Task: estimate the PBE+D3(BJ) result for As1 Cl1 Cu1 Sc1 in R3m, no. 160.
Answer: D(E) averaged from about 0.2 eV below to about 0.2 eV above EF 0.666 states/eV per atom, ⟨vF⟩ 2.910 10⁵ m/s, spin polarization near the Fermi level 19.44 % and maximum spin magnetic moment on a single atom 0.255 μB

Q: What does GGA-PBEsol give for Nb2GaC MAX phase in P63/mmc (on the lattice of Nb2AlC)?
A: The D(E) averaged from about 0.2 eV below to about 0.2 eV above EF is 0.438 states/eV per atom.

Task: estimate the GGA-PBEsol result for a sheet of TiSSe (-2.4% uniaxial strain in its plane, at right angles to a shortest lattice vector).
Answer: D(E) averaged from about 0.2 eV below to about 0.2 eV above EF 0.240 states/eV per atom, energy relative to the unstrained structure 4.561 meV per atom and uniaxial stress (tension positive) -1.719 N/m

Task: estimate the RPBE result for Co1 Fe4 in Fmmm, no. 69.
Answer: D(E) averaged from about 0.2 eV below to about 0.2 eV above EF 0.782 states/eV per atom, spin polarization near the Fermi level 10.17 % and maximum spin magnetic moment on a single atom 2.449 μB

Task: estimate the GGA-PBEsol result for L12 PdCu3 in Pm-3m.
Answer: D(E) averaged from about 0.2 eV below to about 0.2 eV above EF 0.386 states/eV per atom and ⟨vF⟩ 6.147 10⁵ m/s

Q: What does GGA-PBEsol give for B1 F4 In1 Te1 in F-43m, no. 216 (remark: doubtful)?
A: The D(E) averaged from about 0.2 eV below to about 0.2 eV above EF is 0.081 states/eV per atom.

Task: estimate the MS2 result for ordered Zr0.5Ti0.5N in P4/mmm, no. 123.
Answer: D(E) averaged from about 0.2 eV below to about 0.2 eV above EF 0.405 states/eV per atom and ⟨vF⟩ 7.498 10⁵ m/s

Task: estimate the r²SCAN result for Mn1 Se1 in Fm-3m, no. 225 (at 3 GPa).
Answer: D(E) averaged from about 0.2 eV below to about 0.2 eV above EF 0.147 states/eV per atom, spin polarization near the Fermi level 26.38 % and maximum spin magnetic moment on a single atom 4.488 μB

Task: estimate the GGA-PBE result for Li2 Mo1 O6 Re1 in R-3, no. 148.
Answer: D(E) averaged from about 0.2 eV below to about 0.2 eV above EF 0.452 states/eV per atom

Task: estimate the GGA-PBE result for C3 Hf2 Nb4 in C2/m, no. 12.
Answer: D(E) averaged from about 0.2 eV below to about 0.2 eV above EF 0.630 states/eV per atom

Q: What does GGA-PBEsol give for Ti in Im-3m, no. 229?
A: The D(E) averaged from about 0.2 eV below to about 0.2 eV above EF is 2.144 states/eV per atom and the ⟨vF⟩ is 3.124 10⁵ m/s.

Q: What does r²SCAN give for ordered SrZrS0.5Se2.5 in Amm2, no. 38 (remark: doubtful)?
A: The D(E) averaged from about 0.2 eV below to about 0.2 eV above EF is 0.065 states/eV per atom.

Q: What does GGA-PBE give for Al1 Bi1 Ca4 in P4mm, no. 99?
A: The D(E) averaged from about 0.2 eV below to about 0.2 eV above EF is 0.727 states/eV per atom.

Experiment gives Al3 Pt2 (P-3m1) a melting point of 1800 K (thermal analysis).
Task: estimate the r²SCAN result for Al3 Pt2 in P-3m1, no. 164.
Answer: D(E) averaged from about 0.2 eV below to about 0.2 eV above EF 0.164 states/eV per atom and Tm 1804 K

Q: What does GGA-PBE give for rock-salt ScSe in Fm-3m?
A: The D(E) averaged from about 0.2 eV below to about 0.2 eV above EF is 0.641 states/eV per atom, the ⟨vF⟩ is 6.265 10⁵ m/s, the VRH shear modulus G is 38.81 GPa, the Hill-averaged Young's modulus is 100.6 GPa, the C11 is 195.1 GPa and the C12 is 25.65 GPa.

Task: estimate the WC result for Co2 Fe2 Ni1 Pd3 in P2/m, no. 10.
Answer: D(E) averaged from about 0.2 eV below to about 0.2 eV above EF 0.912 states/eV per atom, spin polarization near the Fermi level -68.89 % and maximum spin magnetic moment on a single atom 2.965 μB